Computed values

Compound  Space group  Case  Theory  Remark  Result  experimental value
CsRbK2I4  P2/m  -  r²SCAN+rVV10  -  heat of formation -1.9 eV atom⁻¹  -
GaIr  P63/mmc  -  WC  -  density of states N(E) averaged over approximately EF ± 0.2 eV 0.255 states/eV per atom; average Fermi velocity 5.039 10⁵ m/s  -
BaCo2C2  I4/mmm  -  DFT-LDA  -  calculated energy band gap 0.0 eV  -
Pt2TiS2Se4  P3m1  1 GPa  rVV10  -  mean atomic volume 21 Å3/atom  -
WZr2HfN4  P2/m  -  PET-OMat-S (machine-learned potential)  -  compression modulus 273 GPa  -
AlGa2BP4  I-42m  -  DFT (PBEsol)  doubtful  mean electronic dielectric constant ε∞ 10.47; zero-frequency electronic refractive index (directional average) 3.236  -
IrRh3  Pm-3m  -  HSE06 hybrid DFT  -  lowest zone-center optical phonon frequency (negative if imaginary) 169.2 cm^-1  -
Ru2ZnCa2  C2/m  -  r²SCAN+rVV10  -  density of states N(E) averaged over approximately EF ± 0.4 eV 0.411 states/eV per atom  -
Al6PAs4Sb  P3m1  -  DFT (PBEsol)  -  transverse wave speed cT in a polycrystalline solid 3.182 km/s; θD from the mean sound velocity 368.9 K  -
NaSbTe2  R3m  -  r2SCAN meta-GGA  -  calculated energy band gap 0.7 eV  NaSbTe2 (alloy, Fm-3m): band gap = 0.47 eV
magnesium telluride (MgTe)  R3m  -  HSE06 hybrid DFT  -  calculated energy band gap 3.3 eV  MgTe (F-43m): band gap = 3.67 eV (2 K)
Al2CuZr2  P4/mbm  lattice fixed to that of Zr2AuAl2  HSE06 hybrid DFT  -  calculated energy band gap 0.0 eV  -
Hf2SnSe6  P-3m1  +1% biaxial strain in the (0001) plane  r²SCAN+D3(BJ)  -  E_strain 2.260 meV/atom; average in-plane stress (tensile positive) 1.386 GPa  -
PtS  P42/mmc  +2.25% shear strain between [110] and [001]  BEEF-vdW  without LO-TO splitting  top zone-centre optical mode 438 cm^-1  -
TiTaSi  I4/mmm  -  DFT (PBEsol)  -  elastic constant C33 364.4 GPa; elastic constant C44 100.9 GPa; direction-averaged ωp 4.231 eV; intraband plasma frequency ωp (E ∥ ab) 4.649 eV; ωp ∥ c 3.234 eV; product of resistivity and electron mean free path, averaged over directions 12.46 10⁻¹⁶ Ω m²  -
InZnPtZr  F-43m  -  DFT (PBEsol)  -  lowest zone-center optical phonon frequency (negative if imaginary) 100.2 cm^-1  -
AlAu5Cd  P4/mmm  -  DFT (PBEsol)  -  compression modulus 135 GPa  -
Co2TaTiSi2  Amm2  (010)-plane biaxial strain: -1.2%  r2SCAN meta-GGA  -  unit-cell parameter a 3.781 Å; b-axis length 3.269 Å; c 12.51 Å; mass density 8.652 g cm⁻³; mean distance to the closest neighbouring atom 2.441 Å; minimum distance from Co to its nearest neighbors 2.384 Å  -
SnCa2Se4  Pbam  -  r²SCAN+D3(BJ)-ATM  doubtful  mh* (harmonic average over directions) 1.218 m_e  -
SnAlMg2  I4/mmm  -  optB86b-vdW  -  heat of formation -0.1 eV atom⁻¹  -
zinc telluride (ZnTe)  P6422  uniaxial [0001] strain of +1.5%  DFT-LDA  without LO-TO splitting  top zone-centre optical mode 202 cm^-1  unstrained ZnTe (F-43m): highest zone-centre phonon = 176.8 cm⁻¹ (inelastic neutron scattering at room temperature)
Rh2TaB4  Immm  uniaxial [001] strain of -0.75%  r2SCAN meta-GGA  -  lowest zone-center optical phonon frequency (negative if imaginary) 109.2 cm^-1  -
SnPd2Mg2  Immm  -  optB88-vdW  -  mean atomic volume 20 Å3/atom  -
NaCl-type indium(III) arsenide  -  (001)-plane biaxial strain: -2%  PET-OMat-S (machine-learned potential)  without LO-TO splitting  top zone-centre optical mode 123 cm^-1  unstrained InAs (F-43m): highest zone-centre phonon = 221.8 cm⁻¹ (polycrystal, 295 K, micro-Raman)
V2NSb  P63/mmc  -  r2SCAN meta-GGA  -  density of states N(E) averaged over approximately EF ± 0.2 eV 1.046 states/eV per atom  -
ordered In0.5Ga2.5BSb4  R3m  -3% strain along the [11-20] axis, no transverse cell relaxation  DFT (PBEsol)  -  calculated energy band gap 0.0 eV  -
ordered Hf0.5Zr0.5GeO4  Cm  15 GPa  DFT (PBEsol)  without LO-TO splitting  top zone-centre optical mode 851 cm^-1  -
Cu5Ge  C2/m  -  BLYP  -  mean atomic volume 13 Å3/atom  -
CrMoRu  Imma  -  DFT-LDA  -  calculated energy band gap 0.0 eV  -
ZnCuPtBa  R3m  -  TM  -  mean atomic volume 22 Å3/atom  -
Rh2MgCaC2  Fmmm  -  DFT (PBEsol)  -  heat of formation 0.1 eV atom⁻¹  -
AgCo2MnN  P4/mmm  -  DFT (PBEsol)  -  density of states N(E) averaged over approximately EF ± 0.2 eV 0.956 states/eV per atom; degree of spin polarisation around EF -18.48 %; arithmetic mean of the Voigt and Reuss shear moduli 81.57 GPa; Hill-averaged Young's modulus 213.7 GPa; elastic constant C11 336.1 GPa; elastic constant C12 167.6 GPa  -